{"compound": "MgHgSe2", "space_group": "P3m1", "method": "HSE06@PBE", "calculated band gap [eV]": 1.1}
{"compound": "SnSiMoO₆", "space_group": "R3", "method": "DFT-LDA", "calculated band gap [eV]": 0.0}
{"compound": "hexagonal InGaO₃", "system": "+2% biaxial (0001) strain at constant perpendicular cell length", "method": "rev-vdW-DF2", "calculated band gap [eV]": 1.2, "observed": "unstrained InGaO3 (β-Ga2O3 type, C2/m): band gap = 3.3 eV (approximate)"}
{"compound": "Hf₃ZrSe₅Te₃", "space_group": "Pm", "system": "biaxially strained by -1.5% in the (001) plane", "method": "DFT (PBE)", "calculated band gap [eV]": 0.0}
{"compound": "rock salt RbCl", "space_group": "Fm3̄m", "system": "pressurized to 1.5 GPa", "method": "HSE06@PBE", "calculated band gap [eV]": 6.5, "observed": "RbCl (Fm-3m) at ambient pressure: band gap = 8.3 eV"}
{"compound": "rock-salt CaTe", "space_group": "Fm-3m", "method": "HSE06@PBE", "calculated band gap [eV]": 2.5, "observed": "optical gap = 4.1 eV"}
{"compound": "Zn₃N₂O₈", "space_group": "P2₁/c", "method": "PBE+D3(BJ)", "calculated band gap [eV]": 3.1}
{"compound": "omeiite (OsAs2)", "space_group": "Pnnm", "method": "GW (G0W0@PBE)", "calculated band gap [eV]": 1.0, "observed": "band gap = 0.9 eV (powder, 300 K, optical reflectance)"}
{"compound": "SnO", "space_group": "Cmce", "system": "started as Cmc21", "method": "r2SCAN meta-GGA", "calculated band gap [eV]": 1.7, "observed": "SnO (P4/nmm): band gap = 0.7 eV"}
{"compound": "SnGe6Si", "space_group": "R3m", "method": "WC", "calculated band gap [eV]": 0.0}
{"compound": "MgGeO₃ ilmenite", "method": "DFT (PBEsol)", "calculated band gap [eV]": 3.9, "observed": "MgGeO3 (Pbca): optical gap = 5.68 eV (polycrystal, 295 K, diffuse reflectance)"}
{"compound": "TlInSeTe", "space_group": "Ima2", "system": "-1% biaxial strain in the (010) plane", "method": "HSE06@PBE", "calculated band gap [eV]": 0.7}
{"compound": "PbRuO4", "space_group": "P-421m", "method": "DFT (PBE)", "calculated band gap [eV]": 0.0}
{"compound": "MgZnF₄", "space_group": "Cmmm", "system": "biaxially strained by -2.25% in the (001) plane", "method": "GW (G0W0@PBE)", "calculated band gap [eV]": 9.1}
{"compound": "InAl₃O₆", "space_group": "R3", "method": "HSE06@PBE", "calculated band gap [eV]": 5.2}
{"compound": "InGa2BN4", "space_group": "P3m1", "method": "r2SCAN meta-GGA", "calculated band gap [eV]": 1.2}